Ge2C (P3m1); r²SCAN; mass per unit volume: 5.747 g/cc; mean NN distance: 2.057 Å; lattice constant a: 3.463 Å; c: 8.751 Å; mean C-site bond distance (CN = 4): 2.065 Å
InPb2N (P63/mmc); GGA-PBE; mass per unit volume: 9.372 g/cc; mean NN distance: 2.776 Å; lattice constant a: 3.513 Å; c: 18.01 Å; mean Pb-site bond distance (CN = 3): 2.530 Å
CdHgSSe (P3m1); GGA-PBE; mass per unit volume: 6.192 g/cc; mean NN distance: 2.626 Å; lattice constant a: 4.317 Å; c: 14.09 Å; mean Hg-site bond distance (CN = 4): 2.653 Å
SnSi4C5 (R3m); GGA-PBE; mass per unit volume: 4.163 g/cc; mean NN distance: 1.908 Å; lattice constant a: 3.196 Å; c: 39.38 Å; mean Sn-site bond distance (CN = 4): 2.103 Å
Mn4Te3Se (Pm-3m); GGA-PBEsol (remark: not the ground state); mass per unit volume: 6.665 g/cc; mean NN distance: 2.769 Å; lattice constant a: 5.537 Å; mean Mn-site bond distance (CN = 6): 2.769 Å
CsCl-type CuZr; GGA-PBEsol; mass per unit volume: 7.650 g/cc; mean NN distance: 2.794 Å; lattice constant a: 3.227 Å; minimum Cu–neighbor distance d_min: 2.794 Å [experimental value: a = 3.262 Å (CsCl type); CuZr (amorphous, metallic glass): density = 7.33 g/cm³]
ReVS2Se2 (P-6m2); PBE+D3(BJ); mass per unit volume: 7.452 g/cc; mean NN distance: 2.433 Å; lattice constant a: 3.172 Å; c: 11.74 Å; mean Re-site bond distance (CN = 6): 2.524 Å
Co2PtSi6 (P-3m1); GGA-PBEsol; mass per unit volume: 6.550 g/cc; mean NN distance: 2.292 Å; lattice constant a: 3.799 Å; c: 9.764 Å; mean Pt-site bond distance (CN = 8): 2.487 Å
manganese (Mn) (Im-3m); GGA-PBE (remark: not the ground state); mass per unit volume: 8.343 g/cc; mean NN distance: 2.422 Å; lattice constant a: 2.796 Å; mean Mn-site bond distance (CN = 8): 2.422 Å [experimental value: Mn (bcc): density = 7.43 g/cm³ (293 K)]
Ni6Sn2BiSb (Pmm2); r²SCAN; mass per unit volume: 9.697 g/cc; mean NN distance: 2.493 Å; lattice constant a: 4.188 Å; b-axis length: 5.165 Å; c: 7.286 Å; mean Sn-site bond distance (CN = 8): 2.698 Å
AgGaTe2 (R3m); rev-vdW-DF2; mass per unit volume: 7.086 g/cc; mean NN distance: 2.820 Å; lattice constant a: 4.258 Å; c: 19.38 Å; mean Ag-site bond distance (CN = 6): 2.805 Å [experimental value: AgGaTe2 (chalcopyrite, I-42d): density = 6.05 g/cm³ (X-ray)]
Sr2HfSnO6 (P4/m); GGA-PBEsol; mass per unit volume: 7.030 g/cc; mean NN distance: 2.167 Å; lattice constant a: 5.695 Å; c: 4.140 Å; mean Sr-site bond distance (CN = 8): 2.732 Å
TlInAs2 (P4/mmm); GGA-PBEsol; mass per unit volume: 8.036 g/cc; mean NN distance: 2.862 Å; lattice constant a: 3.780 Å; c: 6.784 Å; mean As-site bond distance (CN = 14): 3.385 Å
PtNi (Pmmn); GGA-PBEsol; mass per unit volume: 16.30 g/cc; mean NN distance: 2.511 Å; lattice constant a: 2.671 Å; b-axis length: 3.688 Å; c: 5.250 Å; mean Pt-site bond distance (CN = 12): 2.656 Å
HfNbN2 (P4/mmm); GGA-PBEsol; mass per unit volume: 11.40 g/cc; mean NN distance: 2.215 Å; lattice constant a: 3.133 Å; c: 4.445 Å; mean Nb-site bond distance (CN = 6): 2.218 Å
VNbC2 (P4/mmm); GGA-PBE; mass per unit volume: 6.789 g/cc; mean NN distance: 2.167 Å; lattice constant a: 3.078 Å; c: 4.334 Å; mean V-site bond distance (CN = 6): 2.173 Å
tau-manganese aluminum (P4/mmm); GGA-PBE; mass per unit volume: 5.145 g/cc; mean NN distance: 2.615 Å; lattice constant a: 2.751 Å; c: 3.495 Å; mean Al-site bond distance (CN = 12): 2.660 Å [experimental value: a = 2.77, c = 3.54 Å (τ, tetragonally distorted CsCl type); MnAl (τ (L1_0), P4/mmm): density = 5.2 g/cm³]
SrTi2Si2 (P4mm); GGA-PBE; mass per unit volume: 2.916 g/cc; mean NN distance: 2.621 Å; lattice constant a: 4.447 Å; c: 6.897 Å; mean Ti-site bond distance (CN = 4): 2.533 Å
sulvanite-type copper vanadium selenide; GGA-PBEsol; mass per unit volume: 5.487 g/cc; mean NN distance: 2.364 Å; lattice constant a: 5.526 Å; mean Se-site bond distance (CN = 4): 2.374 Å [experimental value: a = 5.571 Å (295 K, combined Rietveld refinement of X-ray and neutron powder diffraction)]
Na2GaAlO4 (P2/m), at 7.5 GPa; GGA-PBE; mass per unit volume: 4.416 g/cc; mean NN distance: 2.047 Å; mean Na-site bond distance (CN = 2): 2.316 Å
In4GaScN6 (Cm); r²SCAN; mass per unit volume: 6.209 g/cc; mean NN distance: 2.060 Å; lattice constant a: 6.025 Å; b-axis length: 10.45 Å; c: 5.592 Å; conventional unit-cell parameter β: 90.13 degrees
GaAlAsSb (P3m1); GGA-PBEsol; mass per unit volume: 4.713 g/cc; mean NN distance: 2.517 Å; lattice constant a: 4.167 Å; c: 6.875 Å; mean As-site bond distance (CN = 4): 2.511 Å
FeIr2Ni (P-6m2); GGA-PBEsol; mass per unit volume: 16.59 g/cc; mean NN distance: 2.546 Å; lattice constant a: 2.655 Å; c: 8.180 Å; mean Ir-site bond distance (CN = 12): 2.606 Å
Ca3SnSe4 (Pmmm); r²SCAN; mass per unit volume: 4.317 g/cc; mean NN distance: 2.974 Å; lattice constant a: 4.216 Å; b-axis length: 5.977 Å; c: 8.467 Å; mean Sn-site bond distance (CN = 6): 3.009 Å
Hg5S3Te2 (R3m); GGA-PBE; mass per unit volume: 7.320 g/cc; mean NN distance: 2.641 Å; lattice constant a: 4.419 Å; c: 54.49 Å; mean Hg-site bond distance (CN = 4): 2.718 Å
Y5Al3N8 (C2/m); r²SCAN; mass per unit volume: 5.166 g/cc; mean NN distance: 2.100 Å; lattice constant a: 11.18 Å; b-axis length: 6.900 Å; c: 5.515 Å; conventional unit-cell parameter β: 105.5 degrees
PtTi (P4/mmm); GGA-PBEsol; mass per unit volume: 13.16 g/cc; mean NN distance: 2.733 Å; lattice constant a: 3.343 Å; c: 2.741 Å; mean Ti-site bond distance (CN = 10): 2.735 Å
BAlN2 (P-6m2); GGA-PBE; mass per unit volume: 2.672 g/cc; mean NN distance: 1.674 Å; lattice constant a: 2.899 Å; c: 5.617 Å; mean B-site bond distance (CN = 5): 2.128 Å
rock-salt TlCl (Fm-3m); GGA-PBEsol; mass per unit volume: 6.281 g/cc; mean NN distance: 3.165 Å; lattice constant a: 6.330 Å; minimum Tl–neighbor distance d_min: 3.165 Å [experimental value: density = 6.37 g/cm³ (NaCl structure); TlCl (Fm-3m): a = 6.3 Å (film)]
Zr2S2SeTe (P3m1); PBE+D3(BJ); mass per unit volume: 5.118 g/cc; mean NN distance: 2.631 Å; lattice constant a: 3.722 Å; c: 12.26 Å; mean Zr-site bond distance (CN = 6): 2.676 Å
YScAl2O6 (P-3m1); GGA-PBE; mass per unit volume: 4.174 g/cc; mean NN distance: 1.937 Å; lattice constant a: 3.359 Å; c: 11.56 Å; mean Sc-site bond distance (CN = 6): 2.165 Å
Ga3SbAs2 (I-4m2); GGA-PBE; mass per unit volume: 5.155 g/cc; mean NN distance: 2.540 Å; lattice constant a: 4.183 Å; c: 17.70 Å; mean Sb-site bond distance (CN = 4): 2.642 Å